First-principles data

According to DFT (PBEsol), defect chalcopyrite CdIn2Te4 (space group I-4) (-0.8% uniaxial strain along [001]) has a V/N of 34.4 Å^3/atom. In the lab, unstrained CdIn2Te4 (I-4) shows a volume of 34.10 Å³/atom (diffraction).
At the DFT (PBE) level, MgZnSe2 (space group No. 156) shows a V/N of 25.3 Å^3/atom.
At the r2SCAN meta-GGA level, MgHgTe2 (space group No. 166) shows an average DOS within approximately ±0.4 eV of the Fermi level of 0.420 states/eV per atom and an E − E(P4/mmm ordering) of 52.30 meV/atom.
According to r2SCAN meta-GGA, In2GaAlP4 (space group No. 115) (+1% (001) biaxial strain) has an a-axis length of 4.047 Å, a cell length c of 11.29 Å, a density of 4.044 g/cm³, a mean nearest-neighbour distance of 2.433 Å, a shortest P–X distance (X in the first shell) of 2.394 Å and a largest P–ligand distance in the first coordination shell of 2.542 Å.
At the DFT-LDA level, rock-salt zinc sulfide (space group No. 225) (remark: doubtful: it includes the strain energy of another functional's geometry) shows an energy relative to the R3m (form 1) phase of 274.3 meV/atom.
At the revPBE level, AgIn (space group No. 156) (uniaxial [0001] strain of +0.8%) shows an average band velocity magnitude at EF of 9.357 10⁵ m/s.
According to HSE06@PBE, an ultrathin sheet of RbNbCl6 has an electron affinity χ of 4.76 eV.
According to PBE+U, CsHgNiF6 (space group No. 74) has a V/N of 17.3 Å^3/atom.